When NbPt3 [P21/m] is calculated with rVV10, the volume is 16.4 Å³ per atom. Measurements on it find a volume of 15.35 Å³/atom (diffraction).
When aluminate sodalite Ca$_4$Al$_6$WO$_{16}$ [I$\bar{4}$3m] is calculated with r²SCAN+D3 (remark: D3 may have made this false), the volume is 15.1 Å³ per atom. In experiments on it, the volume is 14.85 Å³/atom (diffraction).
When LiAlSi2O6 [C2/c] is calculated with rVV10, the volume is 10.0 Å³ per atom. Experimentally, it has a volume of 9.74 Å³/atom (diffraction).
We ran revPBE+D3 on BGO (BGO) and found that its volume is 15.4 Å³ per atom. As measured, Bi4Ge3O12 (I-43d) has a volume of 15.34 Å³/atom (diffraction).
We ran revPBE on monoclinic niobium triselenide [P2$_1$/m] (remark: it relaxed far from the starting structure) and found that its volume is 29.4 Å³ per atom. As measured, it has a volume of 21.39 Å³/atom (diffraction).
We ran GGA-PBE on B20 cobalt monosilicide and found that its volume is 10.9 Å³ per atom.
We ran GGA-PBEsol on Ag7AsS6 [P213] and found that its volume is 19.8 Å³ per atom. Experimentally, it has a volume of 20.52 Å³/atom (diffraction).
When tetragonal La$_4$InSbS$_9$ [P4$_1$2$_1$2] is calculated with B3LYP (remark: it relaxed far from the starting structure), the volume is 27.2 Å³ per atom. Experimentally, La4InSbS9 (P41212) has a volume of 24.90 Å³/atom (293 K, diffraction).
We ran r²SCAN on tetragonal scheelite BVO [I4$_1$/a] and found that its volume is 12.7 Å³ per atom. Measurements on BiVO4 (Pbcn) find a volume of 13.51 Å³/atom (diffraction).
We ran optB88-vdW on Ni3S2 [R32] and found that its volume is 13.6 Å³ per atom. When it is measured, the volume is 13.50 Å³/atom (diffraction).
When L21 Pd$_2$HfAl is calculated with SCAN, the volume is 15.9 Å³ per atom.
When Cu2MnIn [Fm-3m] is calculated with PET-OMATPES (a learned potential that was trained on r²SCAN), at its own relaxed structure and not DFT's, the volume is 14.7 Å³ per atom. Experiment gives Cu2MnIn (Fm-3m) a volume of 14.80 Å³/atom (diffraction).
When B1 manganese monoxide is calculated with r²SCAN+U, at 300 K with vibrations, the volume is 11.1 Å³ per atom. Experiment gives MnO (Fm-3m) a volume of 10.97 Å³/atom (diffraction).
When orthorhombic LaInO3 [Pnma] is calculated with r²SCAN+D4, the volume is 14.0 Å³ per atom. Experimentally, it has a volume of 13.97 Å³/atom (295 K, diffraction).
We ran B3LYP on cubic cesium tin(IV) bromide and found that its volume is 41.7 Å³ per atom.
We ran AM05 on calciotantite (CaTa$_4$O$_{11}$) and found that its volume is 12.8 Å³ per atom. In the lab, it shows a volume of 12.81 Å³/atom (diffraction).